Computed values

MgLaLuO4 in I4mm by DFT-LDA (remark: doubtful) → hole mass (harmonic mean over directions) 2.329 m_e
rhombohedral LaAlO3, biaxially strained by -1% in the (0001) plane by GGA-PBEsol → lattice constant a 5.299 Å, lattice constant c 13.11 Å, density 6.684 g/cm³, mean distance to the nearest neighbour 2.006 Å, shortest distance from Al to its first shell of neighbours 1.887 Å, longest distance from Al to its first shell of neighbours 1.887 Å; vs experiment: unstrained LaAlO3 (pseudocubic perovskite, R-3c): density = 6.51 g/cm³ (single crystal, 298 K); unstrained LaAlO3 (pseudocubic, R-3c): a = 3.792 Å (298 K, pseudocubic cell)
Mg2ZnO3 in P-3m1, +3% uniaxial strain parallel to [0001] by revPBE+D3(BJ) → electron effective mass 0.30 electron masses
CuZn4O5 in R3m by GGA-PBEsol → density 5.748 g/cm³, mean distance to the nearest neighbour 1.960 Å, lattice constant a 3.214 Å, lattice constant c 39.25 Å, mean distance from the Cu site to its 4 nearest neighbours 1.956 Å
Bi2RuFeO6 in P4/mmm, at 8 GPa by GGA-PBE → volume 11.7 Å³ per atom
Rb2AuMnCl6 in P-3m1 by MACE-MPA-0 (machine-learned potential) → lowest optical phonon at the zone centre (negative if imaginary) -79.03 cm⁻¹
Sn3SiGe4 in Cm by WC → volume 27.3 Å³ per atom
ordered Sn0.5Ge0.5C7 in Imm2 by GFN1-xTB (tight binding) → volume 7.5 Å³ per atom
Ru5Ir in P-6m2 by GGA-PBEsol → lattice constant a 2.696 Å, lattice constant c 12.79 Å, density 14.38 g/cm³, mean distance to the nearest neighbour 2.625 Å, shortest distance from Ru to its first shell of neighbours 2.611 Å, longest distance from Ru to its first shell of neighbours 2.696 Å
Ag2Al2Se3Te in C2 by GGA-PBE → density 4.923 g/cm³, mean distance to the nearest neighbour 2.518 Å, lattice constant a 12.83 Å, lattice constant b 6.081 Å, lattice constant c 6.179 Å, β of the conventional cell 117.4 °
zinc-blende CdSe, -1.5% uniaxial strain parallel to [001] by bond-order (force field) (remark: without LO-TO splitting) → highest zone-center phonon 229 cm⁻¹; vs experiment: unstrained CdSe (zincblende, F-43m): zone-centre TO phonon = 169 cm⁻¹ (300 K)
W2MoS6, sheet by GFN1-xTB (tight binding) → electron effective mass 0.48 electron masses
6H-ZnSe in P63mc, started as P63mc by Stillinger-Weber (force field) → elastic constant C44 25.10 GPa, energy relative to the wurtzite structure 0.00 meV/atom, Poisson's ratio (Hill average) 0.311, longitudinal speed of sound in a polycrystal 4.332 km/s, transverse speed of sound in a polycrystal 2.267 km/s, elastic Debye temperature 266.3 K; vs experiment: ZnSe (F-43m): Poisson's ratio = 0.28 (polycrystal, CVD), longitudinal speed of sound = 4.37 km/s, transverse speed of sound = 2.46 km/s; ZnSe (sphalerite, F-43m): Debye temperature = 278 K (0 K)
PbSnSSe in Pmm2, sheared by +1.5% between the [010] and [100] axes by GGA-PBEsol → lowest optical phonon at the zone centre (negative if imaginary) 33.71 cm⁻¹
CdCoO2 in R-3m, biaxially strained by +2.4% in the (0001) plane by PET-OMat-S (machine-learned potential) → volume 12.0 Å³ per atom
Y2AlInN4 in R3m by MACE-MPA-0+D3(BJ) (machine-learned potential) (remark: without LO-TO splitting) → highest zone-center phonon 589 cm⁻¹
GaAlInP3 in Cm by r2SCAN meta-GGA → hole mass (harmonic mean over directions) 0.277 m_e, energy relative to the P3m1 order with 33% unlike pairs -7.768 meV/atom
Mg3ZnSi2O8 in R-3m by SevenNet-0 (machine-learned potential) → volume 9.8 Å³ per atom
FePt2Ni in P4/mmm by LAK → magnetic moment 1.31 μB per atom
alpha-Al2O3 in R-3c, at a pressure of 10 GPa by rigid-ion Morse (force field) → volume 8.1 Å³ per atom; vs experiment: Al2O3 (R-3c) at ambient pressure: volume = 8.53 Å³/atom (diffraction)
TiC2 in P6/mmm by GGA-PBE → density of states within about 0.2 eV of the Fermi level 0.344 states/eV per atom, mean Fermi velocity 4.689 10⁵ m/s, resistivity times mean free path, ρλ (mean over directions) 9.482 10⁻¹⁶ Ω m², resistivity times mean free path, ρλ (in the basal plane) 8.312 10⁻¹⁶ Ω m², resistivity times mean free path, ρλ (along c) 13.20 10⁻¹⁶ Ω m²
GaS in R-3m by PBE+D3(BJ) → formation energy -0.73 eV per atom; vs experiment: GaS (P63/mmc): formation enthalpy = -194.1 kJ/mol (298 K)
CdSiSbCl in P3m1 by LAK → density of states within about 0.2 eV of the Fermi level 0.512 states/eV per atom
Cu3VSeS3 in R3m, biaxially strained by +1.5% in the (0001) plane by SevenNet-l3i5 (machine-learned potential) → energy relative to the unstrained cell 1.741 meV/atom, mean in-plane stress, positive in tension 0.905 GPa